Computed values

We ran LDA on LiHfRhPb [F-43m] and found that its elastic stiffness c44 is 84.28 GPa, its ν_H is 0.311, its longitudinal wave velocity of the polycrystalline aggregate is 4.214 km s⁻¹, its speed of sound (shear waves, polycrystal) is 2.208 km s⁻¹ and its θ_D^el is 289.5 K.

We ran MACE-MPA-0 (machine-learned potential) on Pd3InCu2 [P-3m1] and found that its elastic stiffness c44 is 55.16 GPa, its ν_H is 0.358, its longitudinal wave velocity of the polycrystalline aggregate is 4.151 km s⁻¹, its speed of sound (shear waves, polycrystal) is 1.951 km s⁻¹ and its θ_D^el is 261.5 K.

We ran r2SCAN on Ca2AgAu [Fm-3m] and found that its elastic stiffness c44 is 21.89 GPa, its ν_H is 0.321, its longitudinal wave velocity of the polycrystalline aggregate is 3.349 km s⁻¹, its speed of sound (shear waves, polycrystal) is 1.719 km s⁻¹ and its θ_D^el is 198.2 K.

When CaAu2Si [R-3m] is calculated with PET-MAD-S 1.6 (machine-learned potential), the elastic stiffness c44 is 27.46 GPa, the ν_H is 0.316, the longitudinal wave velocity of the polycrystalline aggregate is 3.418 km s⁻¹, the speed of sound (shear waves, polycrystal) is 1.774 km s⁻¹ and the θ_D^el is 214.4 K.

We ran r2SCAN on Fe [Fm-3m] (at 5 GPa) (remark: doubtful) and found that its elastic stiffness c44 is 282.9 GPa, its ν_H is 0.259, its longitudinal wave velocity of the polycrystalline aggregate is 7.932 km s⁻¹, its speed of sound (shear waves, polycrystal) is 4.523 km s⁻¹ and its θ_D^el is 699.9 K. Experiment gives Fe (Im-3m) at ambient pressure a Poisson's ratio of 0.29 (polycrystal, 295 K), a longitudinal speed of sound of 5900 m/s (298 K) and a Debye temperature of 467 K (bulk Fe, approximate value). Experiment gives Fe (cubic) at ambient pressure a transverse speed of sound of 3.23 km/s (0 K).

When PtO [P42/mmc] is calculated with PET-OMAD-S (machine-learned potential), the elastic stiffness c44 is 41.10 GPa, the Γ-point frequency of the computational cell's topmost phonon branch is 631.3 cm^-1, the ν_H is 0.409, the longitudinal wave velocity of the polycrystalline aggregate is 4.280 km s⁻¹, the speed of sound (shear waves, polycrystal) is 1.679 km s⁻¹ and the θ_D^el is 243.0 K.

We ran MACE-MPA-0 (machine-learned potential) on YAu2AgGa2 [P-3m1] and found that its elastic stiffness c44 is 20.83 GPa, its ν_H is 0.358, its longitudinal wave velocity of the polycrystalline aggregate is 3.393 km s⁻¹, its speed of sound (shear waves, polycrystal) is 1.594 km s⁻¹ and its θ_D^el is 198.8 K.

We ran PBEsol on ScZrZn2 [Fm-3m] and found that its elastic stiffness c44 is 76.10 GPa, its intraband plasma frequency ω_p (isotropic average) is 3.337 eV, its directionally averaged resistivity–mean free path product is 13.00 10⁻¹⁶ Ω m², its ν_H is 0.300, its longitudinal wave velocity of the polycrystalline aggregate is 5.092 km s⁻¹ and its speed of sound (shear waves, polycrystal) is 2.720 km s⁻¹.

When La2IrGaSb [P4/mmm] is calculated with MACE-MPA-0 (machine-learned potential), the elastic stiffness c44 is 15.72 GPa, the ν_H is 0.321, the longitudinal wave velocity of the polycrystalline aggregate is 3.696 km s⁻¹, the speed of sound (shear waves, polycrystal) is 1.897 km s⁻¹ and the θ_D^el is 204.1 K.

When AuGaTe2 [I-42d] is calculated with BEEF-vdW, the elastic stiffness c44 is 22.94 GPa, the ν_H is 0.320, the longitudinal wave velocity of the polycrystalline aggregate is 3.090 km s⁻¹, the speed of sound (shear waves, polycrystal) is 1.589 km s⁻¹ and the θ_D^el is 166.9 K.

When AgAlTe2 [P42/m] is calculated with WC, the elastic stiffness c44 is -1.70 GPa.

We ran SevenNet-0 (machine-learned potential) on ordered Ba0.5Ca0.5Eu2 [P4/mmm] and found that its elastic stiffness c44 is 8.95 GPa, its ν_H is 0.300, its longitudinal wave velocity of the polycrystalline aggregate is 2.171 km s⁻¹, its speed of sound (shear waves, polycrystal) is 1.161 km s⁻¹ and its θ_D^el is 107.0 K.